Computed values

Sn3As4 in No. 215; DFT (LDA); volume 26.2 Å³/atom
CrTaTe4 in No. 10; DFT (LDA); volume 24.9 Å³/atom
Ru11Mo in No. 25; CHGNet 0.3.0 (machine-learned potential); volume 14.1 Å³/atom
Co in Fm-3m; SCAN; volume 10.7 Å³/atom [experiment: volume = 11.17 Å³/atom (diffraction)]
NiPdSi2 in No. 4, external pressure of 4 GPa; PET-OMat-S (machine-learned potential); volume 12.7 Å³/atom
TaW6Mo in No. 10, under biaxial strain of +1% in the (001) plane; EAM (force field); volume 16.3 Å³/atom
lanthanum yttriate in No. 156; DFT (LDA); volume 14.4 Å³/atom
GeSi2N4 in No. 9, +1.6% [100] uniaxial strain; DFT-PBE; volume 10.4 Å³/atom
InSbSe3 in No. 160, under biaxial strain of -1.5% in the (0001) plane; DFT (LDA); volume 24.5 Å³/atom
Fe2CoPtNi8 in Amm2, -1.2% uniaxial strain along [001]; PET-OMat-S (machine-learned potential); volume 11.3 Å³/atom
InGaSeTe in P3m1; PET-OMat-S+D3(BJ) (machine-learned potential); volume 29.7 Å³/atom
titanium disulphide in No. 164; DFT (LDA); volume 17.2 Å³/atom [experiment: volume = 18.96 Å³/atom (diffraction)]